## In2Ag3Cu (#10)
DFT-r2SCAN results
mean distance d_avg of the 12 nearest atoms from the Cu site: 2.896 Å

## TaGaO4 (#65)
WC results
harmonic mean of the directional hole effective masses: 1.818 m_e

## GaIn3S3Se3 (#146)
SevenNet-l3i5 (machine-learned potential) results
formation energy: -0.44 eV/atom

## Sn2ZrHfS8 (#119)
DFT-PBEsol results
computed minimum direct energy gap: 0.881 eV

## Ge3SnSeTe3 (#123)
DFT-PBEsol results
volume per atom: 26.3 Å³/atom

## half-Heusler IrZrSb
PET-OMat-S+D3(BJ) (machine-learned potential) results
minimum optical phonon frequency ω_min at the Γ point (imaginary modes negative): 173.2 cm-1

## cubic perovskite AlLaO3
DFT-r2SCAN results
volume per atom: 10.9 Å³/atom
experiment: volume 11.08 Å³/atom (diffraction)

## Ga3InSb3As (#8)
r²SCAN+D4 results
remark: doubtful: it includes the strain energy of another functional's geometry
formation energy: -0.22 eV/atom

## RuHf2N3 (#71), using the Hf2NbN3 cell parameters
DFT-PBEsol results
N(E) within ~0.2 eV of E_F: 0.248 states/eV per atom

## Ta2N (P63/mmc), on the lattice of Mo2N
PET-MAD-S 1.6 (machine-learned potential) results
minimum optical phonon frequency ω_min at the Γ point (imaginary modes negative): 34.29 cm-1

## Y2OS2 (Ibam)
r²SCAN+D3(BJ) results
remark: doubtful: it includes the strain energy of another functional's geometry
formation energy: -3.01 eV/atom

## Ni2Rb3CsO4 (#38)
BEEF-vdW results
remark: doubtful: it includes the strain energy of another functional's geometry
formation energy: -1.21 eV/atom

## Au2In2Sb (P-3m1), -1.5% uniaxial strain along [11-20]
r²SCAN+D4 results
N(E) within ~0.2 eV of E_F: 0.372 states/eV per atom

## BaPtCu (P-6m2), on the lattice of BaPtZn
DFT-r2SCAN results
resistivity–mean free path product in the basal plane: 15.65 10⁻¹⁶ Ω m²
(ρλ)_c: 58.53 10⁻¹⁶ Ω m²

## PdPt2Te3Se3 (R3)
DFT-r2SCAN results
remark: doubtful: it includes the strain energy of another functional's geometry
formation energy: -0.38 eV/atom

## BiIrP (#14)
DFT-PBEsol results
polycrystalline shear modulus in the Voigt-Reuss-Hill approximation: 82.99 GPa
VRH-averaged elastic modulus E: 208.9 GPa
Γ-point frequency of the computational cell's topmost phonon branch: 461.4 cm-1
ν_H: 0.259
longitudinal sound velocity v_l (polycrystalline): 4.569 km s⁻¹
aggregate shear-wave velocity V_S: 2.606 km s⁻¹

## Ca4AsSbO (#107), +1.6% (100) biaxial strain
PBEsol+D3 results
E(ε) − E(0): 4.341 meV per atom
average in-plane stress (tensile positive): 1.797 GPa

## GaAlAg2Zr2 (#187)
rev-vdW-DF2 results
N(E) within ~0.4 eV of E_F: 0.654 states/eV per atom

## Mn2La4Ca2ON (#139)
DFT-HSE06 results
volume per atom: 26.1 Å³/atom

## Ca3BaTe4 (#65)
r²SCAN+rVV10 results
volume per atom: 34.8 Å³/atom

## half-Heusler PtMgSb, +1% (110) biaxial strain
DFT-PBEsol results
volume per atom: 20.8 Å³/atom

## InPd7 (#139), [100] axis strained uniaxially by +2%
DFT-r2SCAN results
unit-cell edge length c: 15.79 Å
theoretical density: 11.54 g/cc
mean nearest-neighbour (NN) spacing: 2.766 Å
min. Pd–1NN distance: 2.756 Å
maximum first-shell Pd–neighbour separation r_max: 2.831 Å
mean transverse strain ε_trans: -0.858 %

## Sc2Co3Ga (R-3m), at 2.5 GPa
optPBE-vdW results
N(E) within ~0.2 eV of E_F: 1.179 states/eV per atom

## MgCuGaSe3 (Cm)
DFT-r2SCAN results
remark: doubtful
harmonic mean of the directional hole effective masses: 0.816 m_e